According to DFT-LDA, ordered WS$_{0.25}$Te$_{1.75}$ (space group P3m1, No. 156) (remark: doubtful: it includes the strain energy of another functional's geometry) has a formation energy of -0.18 eV per atom.

At the GGA-PBEsol level, CuMg$_{4}$As$_{3}$ (space group P-6m2, No. 187) shows a N(E) within ~0.2 eV of E$_{F}$ of 0.173 states/eV per atom.

According to PBE+D3(BJ), InSbPAs (space group Pmm2, No. 25) (remark: doubtful) has a mean magnitude of the group velocity on the Fermi surface of 6.167 10⁵ m/s.

At the GGA-PBEsol level, B20 MnSi (space group P2$_{1}$3, No. 198) shows a N(E) within ~0.2 eV of E$_{F}$ of 0.673 states/eV per atom, a spin polarization ratio near the Fermi energy of -38.60 % and a largest atomic spin magnetic moment of 0.953 Bohr magnetons. In experiments on it, the ordered moment is 0.4 μB (cubic B20, for Mn, 0 K).

At the DFT-LDA level, Cu$_{2}$InGaO$_{4}$ (space group Pnnm, No. 58) (+2% biaxial strain in (100), no Poisson relaxation) shows a calculated bandgap of 0.21 eV.

At the revPBE level, LuYN2 (space group P-6m2) (at 5 GPa) shows a calculated minimum direct energy gap of 0.990 eV.

At the PBE+D3(BJ) level, SnPt$_{2}$S$_{6}$ (space group P-3m1, No. 164) (remark: doubtful: the gap is so narrow that the bands may be inverted) shows a m$_{e}$* of 0.59 m0.

According to GGA-PBE, MoGeSi (space group I4mm, No. 107) (uniaxial strain ∥ [110]: +1.5%) has a calculated bandgap of 0.00 eV.

At the PET-OMAD-S (machine-learned potential) level, MoAl$_{2}$ (space group Cmmm, No. 65) shows an atomic volume of 14.8 Å³ per atom.

At the rSCAN level, AlAg (space group P4/nmm, No. 129) (remark: doubtful: it includes the strain energy of another functional's geometry) shows a formation energy of -0.03 eV per atom.

At the PET-OMAD-S (machine-learned potential) level, Tl$_{2}$SiF$_{6}$ (space group Fm-3m, No. 225) ((111) plane strained biaxially by -1%) shows an atomic volume of 16.5 Å³ per atom.

At the SevenNet-l3i5 (machine-learned potential) level, Ti$_{12}$BCSi$_{4}$ (space group P-62m, No. 189) ((0001) plane strained biaxially by +0.8%) shows a strain energy per atom of 1.400 meV/atom and a mean in-plane stress σ$_{∥}$ (positive = tensile) of 1.902 GPa.

According to GGA-PBEsol, GaMn (space group Pm-3m, No. 221) (remark: not the ground state; doubtful) has a N(E) within ~0.4 eV of E$_{F}$ of 1.387 states/eV per atom.

At the PBE+D3(BJ) level, InGaAsSb (space group R3m) (+1% biaxial strain in the (0001) plane) shows a calculated bandgap of 0.00 eV.

According to PET-OMat-S (machine-learned potential), Si$_{8}$C$_{7}$Ge (space group Pm, No. 6) has a bulk elastic modulus of 177 GPa.

At the AM05 level, ZrNiSi$_{2}$ (space group Pmn2$_{1}$, No. 31) ((010) plane strained biaxially by -0.5%) shows a N(E) within ~0.2 eV of E$_{F}$ of 0.297 states/eV per atom.

According to GGA-PBEsol, Cr$_{2}$MoO$_{9}$ (space group P-3m1, No. 164) (constrained to the Re$_{2}$MoO$_{9}$ lattice) (remark: doubtful) has an average nearest-neighbor distance of 1.868 angstrom and a Cr-site bond length averaged over the 6 nearest neighbours of 1.862 angstrom.

At the GGA-PBEsol level, SrCaZr$_{2}$O$_{6}$ (space group P4/mmm, No. 123) shows a m$_{e}$* of 0.50 m0.

According to PBE+D3(BJ), ordered In$_{0.5}$Ga$_{0.5}$Se (space group P-6m2, No. 187) ((0001) plane strained biaxially by -1.6%) has a harmonic mean of the directional hole effective masses of 0.229 m0, a strain energy per atom of 4.179 meV/atom and a mean in-plane stress σ$_{∥}$ (positive = tensile) of -1.536 GPa.

At the PET-MAD-S 1.6 (machine-learned potential) level, Sc2Ta2GaAs (space group F222) (-1.6% biaxial strain in the (010) plane) shows a strain energy per atom of 6.494 meV/atom and a mean in-plane stress σ$_{∥}$ (positive = tensile) of -3.696 GPa.

According to GGA-PBE, Mg2Zn3O5 (space group R3m) (-3% uniaxial strain along [0001]) has an atomic volume of 12.1 Å³ per atom.

At the r2SCAN+D3(BJ) level, AlBNAs (space group P-6m2, No. 187) shows a m$_{e}$* of 0.19 m0.

According to GGA-PBE, Fe$_{6}$GaSn (space group P-6m2, No. 187) (at a pressure of 7.5 GPa) has a calculated bandgap of 0.00 eV.

At the r²SCAN level, Li$_{7}$Pb$_{2}$ (space group Cmmm, No. 65) shows an a-axis length of 10.03 angstrom, a cell length b of 13.95 angstrom, a c-axis lattice parameter of 4.759 angstrom, a volumetric mass density of 4.619 g cm⁻³, an average nearest-neighbor distance of 2.780 angstrom and a shortest center-to-vertex distance in the Li coordination polyhedron of 2.719 angstrom. When Li7Pb2 (hexagonal, P321) is measured, the density is 4.53 g/cm³ (helium displacement densitometer).